DFT results

crystal  symmetry  lab value  theory  remark  calculated bandgap [eV]
BaSrTi2O6  I4mm  Ba0.5Sr0.5TiO3 (alloy, Pm-3m): optical gap 3.96 eV (film)  G0W0 with spin-orbit coupling  -  3.56
Ta3Sr2NaO9  No. 164  -  DFT-r2SCAN  -  0.00
Y2SiSe  No. 166  -  DFT-HSE06  -  0.00
CdSc2S4  Fd-3m  band gap 2.3 eV (spinel)  DFT-HSE06  -  1.96
SrHf(BO3)2  R-3  -  G0W0 with spin-orbit coupling  -  8.16
GaAg3Mg2  No. 65  -  DFT-r2SCAN  -  0.00
Zr2MnN3  No. 12  -  DFT-r2SCAN  -  0.00
AlSrSiH  No. 156  optical gap 0.63 eV (at an unstated temperature, by optical absorption)  DFT-HSE06  -  1.12
tetragonal NbDyO4  -  NbDyO4 (C2/c): optical gap 4.93 eV (from a fit with excitons, not a Tauc plot, at room temperature, by diffuse reflectance, on a powder)  DFT-HSE06  4f levels left out  5.58
ZnCd2Mg28PbO32  No. 139  -  r²SCANh  -  3.38
ZnY2BaO5  No. 62  -  DFT-HSE06  -  4.72
Ti2SrO5  No. 5  -  DD-r²SCANH with spin-orbit coupling  -  4.23